Simulation summary

| Compound | Space group | Case | experiment | Functional | Remark | Result |
|---|---|---|---|---|---|---|
| Zn2Cd2HgSe5 | P3m1 | - | - | PBE+D3(BJ) | doubtful: the gap is so narrow that the bands may be crossed or inverted | calculated band gap 0.1 eV |
| CuMo3 | R-3m, rhombohedral | - | - | EAM (force field) | doubtful: it relaxed to a cell whose proportions differ from the given one's by over 8% | wavenumber of the lowest-lying optical phonon at the Brillouin zone centre (negative if imaginary) 63.62 cm^-1 |
| rock-salt InN | Fm-3m, cubic | - | InN (wurtzite, P63mc): Debye temperature 660 K (calorimetric, calorimetry) | optB88-vdW | - | longitudinal sound speed in the polycrystalline material 5.935 km s⁻¹; aggregate shear-wave velocity V_S 3.446 km s⁻¹; Debye temperature from elastic constants 481.2 K |
| BaSrZr2O6 | Pmm2 | - | - | rigid-ion Morse (force field) | doubtful | volume 15 Å³/atom |
| SrPb3S2Se2 | R-3m | - | - | PET-OMAD-S (machine-learned potential) | - | shear modulus (VRH average) 25.64 GPa; Hill Young's modulus E_H 65.50 GPa; elastic modulus C11 81.87 GPa; elastic modulus C12 26.35 GPa; elastic modulus C13 39.26 GPa; elastic modulus C33 67.69 GPa |
| CsPd2O3 | R-3m | - | - | DFT (PBEsol) | - | density ρ 5.934 g/cm^3; average nearest-neighbor distance 2.168 Å; unit cell dimension a 6.192 Å; lattice parameter c 19.91 Å; ⟨d_NN⟩ (Cs site, 6-fold coordination) 2.962 Å |
| C2Zr3 | P6_3/mmc, hexagonal | - | - | MACE-MPA-0 (machine-learned potential) | doubtful: the cell is unstable against strain in DFT | elastic modulus C11 326.1 GPa; elastic modulus C12 89.90 GPa; elastic modulus C13 60.14 GPa; elastic modulus C33 248.7 GPa; elastic modulus C44 -59.34 GPa |
| Hf2W | Cmmm, orthorhombic | - | - | DFT (r2SCAN) | doubtful: it includes the strain energy of another functional's geometry | heat of formation 0.2 eV per atom |
| BMn5Pd15 | P4mm, tetragonal | - | - | DFT (PBE) | - | heat of formation -0.2 eV per atom |
| GeO2Sn | P4mm, tetragonal | cell parameters taken from CdSnO2 | - | r2SCAN+rVV10 | - | harmonic mean of the directional hole effective masses 1.101 mₑ |
| HfO4Sn | P4/mmm, tetragonal | - | - | DFT (r2SCAN) | - | heat of formation -2.7 eV per atom |
| BrFMg | P6_3/mmc, hexagonal | uniaxial strain ε = +1.2% along [1-100] | - | DFT (r2SCAN) | - | ⟨ε_⊥⟩ -0.558 % |
| BiKO6Zr2 | P4/mmm, tetragonal | - | - | DFT (r2SCAN) | - | CBM effective mass 0.47 mₑ |
| Ge2TeSe | Pmc21 | - | - | rVV10 | - | harmonic mean of the directional hole effective masses 0.504 mₑ; shear modulus (VRH average) 10.47 GPa; Hill Young's modulus E_H 27.53 GPa; Poisson's ratio from the Hill-averaged bulk and shear moduli 0.315 |
| Ga2SeTe | P-6m2, hexagonal | +1.2% biaxial strain parallel to (0001) | - | PBE+D3(BJ) | - | wavenumber of the lowest-lying optical phonon at the Brillouin zone centre (negative if imaginary) 20.11 cm^-1 |
| wurtzite AlSb | - | -1.2% biaxial strain parallel to (0001) | unstrained AlSb (F-43m): density 4.2176 g/cm³ (289 K, specific gravity 16/4 C) | DFT (PBE) | - | unit cell dimension a 4.342 Å; lattice parameter c 7.271 Å; density ρ 4.161 g/cm^3; average nearest-neighbor distance 2.675 Å; shortest bond length from Sb to its first coordination sphere 2.675 Å; first-shell Sb bond distance (max.) 2.702 Å |
| B2 MnAu | Pm-3m | +3% biaxial strain in the (111) plane | - | AM05 | - | net spin moment 0.0 μB per atom |
| As2In6P3Sb | P-4m2, tetragonal | +1.5% shear deformation between [100] and [001] | - | DFT (PBEsol) | - | E(ε) − E(0) 0.674 meV per atom; tangential stress 0.522 GPa |
| CCaGeO | P3m1, trigonal | - | - | DFT (r2SCAN) | - | D(E) averaged from about 0.2 eV below to about 0.2 eV above E_F 0.908 states/eV per atom; Fermi-surface average of v_F 1.728 10⁵ m/s |
| MgSiAs2 | Pna21 | - | MgSiAs2 (I-42d): optical gap 1.83 eV (at an unstated temperature) | HSE06@PBE | - | calculated minimum direct band gap 2.261 eV |
| V2N3 | P-3m1 | - | - | PET-OMat-S (machine-learned potential) | - | heat of formation -0.8 eV per atom |
| K2PdF4 | P4/mmm | - | - | DFT (PBEsol) | - | elastic modulus C33 41.61 GPa; elastic modulus C44 11.47 GPa; Poisson's ratio from the Hill-averaged bulk and shear moduli 0.268; longitudinal sound speed in the polycrystalline material 3.470 km s⁻¹; aggregate shear-wave velocity V_S 1.955 km s⁻¹; Debye temperature from elastic constants 246.7 K |
| RuW | P4/mmm, tetragonal | - | - | MS2 | - | D(E) averaged from about 0.2 eV below to about 0.2 eV above E_F 0.976 states/eV per atom; Fermi-surface average of v_F 6.005 10⁵ m/s |
| MgZn3O4 | Amm2 | -1% uniaxial strain along [100] | - | rigid-ion Morse (force field) | - | volume 12 Å³/atom |